Formula & Symmetry & Case & Method & Result & experiment \\
\hline
Rh2NiPtGe2 & P-4m2, #115 & - & HSE06 hybrid DFT & volume per atom 15.0 Å³ per atom & - \\
RhPoAt & C2/m, #12 & nanosheet, 1 layer thick & r2SCAN+D3(BJ) & computed electronic band gap 0.92 eV & - \\
Li2ReO3 & R-3c, #167 & - & r2SCAN meta-GGA & a-axis length 4.986 Å; cell length c 14.83 Å & a = 4.971, c = 14.788 Å (neutron powder diffraction) \\
BiAsSe3 & R3m & sheet, 2 layers & vdW-DF-C09 & cleavage energy E_cl 0.44 J/m² & - \\